{"compound": "Ga5AsSb4", "space_group": "I-4m2", "system": "(100) surface, 6.5 Å film", "method": "revPBE", "VBM depth below vacuum [eV]": 4.42}
{"compound": "P2Zr(010) surface", "space_group": "Pnma", "system": "thickness t = 5.2 Å", "method": "RPBE", "VBM depth below vacuum [eV]": 3.88}
{"compound": "PbS", "system": "sheet", "method": "WC", "VBM depth below vacuum [eV]": 4.22}
{"compound": "Ge2N4Si(010) surface", "space_group": "P2_1/m", "system": "thickness t = 7.6 Å", "method": "HSE06@PBE", "VBM depth below vacuum [eV]": 6.75}
{"compound": "CuInSe2(11-20) surface", "space_group": "R3m", "system": "thickness t = 4.1 Å", "method": "PBE", "VBM depth below vacuum [eV]": 5.39, "experimental value": "CuInSe2 (I-42d): ionisation energy 5.65 eV (single crystal, (011) face, photoelectron spectroscopy)"}
{"compound": "PbSe5Sn4(100) surface", "space_group": "I4/mmm", "system": "thickness t = 4.2 Å", "method": "r²SCAN", "VBM depth below vacuum [eV]": 4.91}
{"compound": "alpha-quartz GeO2(0001) surface", "space_group": "P3_221", "system": "thickness t = 9.5 Å", "method": "HSEsol", "VBM depth below vacuum [eV]": 9.60}
{"compound": "tetragonal OSn", "system": "2D form, number of layers: 1", "method": "LDA", "VBM depth below vacuum [eV]": 5.64, "experimental value": "OSn (P4/nmm): ionisation energy 4.65 eV (film, p-type, measured in air, photoelectron spectroscopy in air)"}
{"compound": "As2Ga3P(010) surface", "space_group": "Imm2", "system": "thickness t = 5.9 Å", "method": "r²SCAN", "VBM depth below vacuum [eV]": 5.47}
{"compound": "chalcopyrite CuGaSe2(110) surface", "system": "thickness t = 4.0 Å", "method": "PBE+D3(BJ)", "VBM depth below vacuum [eV]": 5.48}
{"compound": "BaH2(010) surface", "space_group": "Pnma", "system": "thickness t = 4.1 Å", "method": "optB88-vdW", "VBM depth below vacuum [eV]": 4.39}
{"compound": "wurtzite MgO", "space_group": "P63mc", "system": "(11-20) surface, 8.3 Å film", "method": "LDA", "VBM depth below vacuum [eV]": 5.74, "experimental value": "MgO (Fm-3m): ionisation energy 9.1 eV (UPS)"}
{"compound": "MgP2Sn(110) surface", "space_group": "I-42d", "system": "thickness t = 4.2 Å", "method": "PBE", "VBM depth below vacuum [eV]": 5.68}
{"compound": "S4SnZr", "space_group": "P2/m", "system": "2D form, 3 layers thick", "method": "HSE06", "VBM depth below vacuum [eV]": 7.18}
{"compound": "Cd2S2SeZn(100) surface", "space_group": "Imm2", "system": "thickness t = 4.1 Å", "method": "PBEsol", "VBM depth below vacuum [eV]": 5.88}
{"compound": "SSeSn", "space_group": "P6_3mc", "system": "2D form, number of layers: 1", "method": "HSE06@PBE", "remark": "doubtful", "VBM depth below vacuum [eV]": 6.83}
{"compound": "ScAgP2S6", "space_group": "P-31c", "system": "sheet, 1 layer", "method": "HSE06", "VBM depth below vacuum [eV]": 6.82}
{"compound": "Ga3Al2P5", "space_group": "R3m", "system": "(11-20) surface, 5.8 Å film", "method": "PBEsol", "VBM depth below vacuum [eV]": 5.52}
{"compound": "CdCl2-type Cl2Ni", "system": "2D form, number of layers: 1", "method": "PBE+D3(BJ)", "VBM depth below vacuum [eV]": 6.55}
{"compound": "ordered Mg0.5Zn0.5O(11-20) surface", "space_group": "P3m1", "system": "thickness t = 8.2 Å", "method": "PBEsol+D3", "VBM depth below vacuum [eV]": 5.49}
{"compound": "perovskite F3NaZn(001) surface", "system": "thickness t = 8.1 Å", "method": "HSE06@PBE", "VBM depth below vacuum [eV]": 9.25}
{"compound": "AlCl4Cr3O4", "system": "2D form", "method": "LDA", "VBM depth below vacuum [eV]": 5.67}
{"compound": "AlAs2AuLi2(11-20) surface", "space_group": "R3m", "system": "thickness t = 8.5 Å", "method": "RPBE", "VBM depth below vacuum [eV]": 3.89}
{"compound": "BrPZn2", "system": "2D form", "method": "revPBE+D3(BJ)", "remark": "doubtful", "VBM depth below vacuum [eV]": 4.16}